Computed values

1. Ge2SiC [R3m], at 12 GPa: MACE-MPA-0 (machine-learned potential) mean atomic volume 13.9 Å³ per atom
2. MnP-type iron monoarsenide [Pnma, #62]: MACE-MPA-0 (machine-learned potential) mean atomic volume 13.2 Å³ per atom; vs expt.: volume = 13.82 Å³/atom (diffraction)
3. hafnium nickel germanide HfNiGe [F-43m, #216]: PBEsol mean atomic volume 16.1 Å³ per atom
4. ordered Hf0.25Ti0.75Se2 [P-43m, #215]: r2SCAN mean atomic volume 21.8 Å³ per atom
5. lead tin selenide PbSnSe2 [R-3m, #166], +1.2% uniaxial strain along [11-20]: PET-OMat-S (machine-learned potential) mean atomic volume 29.0 Å³ per atom
6. NaZnHF2 [Pmmm, #47], at 5 GPa: LDA mean atomic volume 9.7 Å³ per atom
7. half-Heusler titanium nickel stannide: PBEsol mean atomic volume 16.9 Å³ per atom; vs expt.: volume = 17.44 Å³/atom (diffraction)
8. K2CdH2Br2 [P4/mmm, #123]: PBE+D3(BJ) mean atomic volume 24.7 Å³ per atom
9. YCo2Ge2 [I4/mmm]: LDA mean atomic volume 14.8 Å³ per atom
10. magnesium gallium aluminum oxide MgGaAlO4 [Imma, #74]: MACE-MPA-0+D3(BJ) (machine-learned potential) mean atomic volume 10.0 Å³ per atom
11. intermetallic TiW [Cmmm, #65], +2.4% uniaxial strain along [001]: PBE mean atomic volume 16.3 Å³ per atom
12. t-tellurium, -1.5% biaxial strain in the (11-20) plane: PET-MAD-S 1.6+D3(BJ) (machine-learned potential) mean atomic volume 34.4 Å³ per atom; vs expt.: unstrained Te (P3121): volume = 33.94 Å³/atom (diffraction)
13. WSTe [P63mc, #186]: PBE+D3(BJ) mean atomic volume 20.4 Å³ per atom
14. hexagonal cadmium(II) telluride, at 1 GPa: PBE mean atomic volume 35.3 Å³ per atom; vs expt.: CdTe (F-43m) at ambient pressure: volume = 34.01 Å³/atom (diffraction)
15. intermetallic FePd6Au [P4/mmm, #123]: PET-OMat-S (machine-learned potential) mean atomic volume 15.3 Å³ per atom
16. barium bismuth tantalum oxide Ba2BiTaO6 [Pmm2, #25]: rVV10 mean atomic volume 18.1 Å³ per atom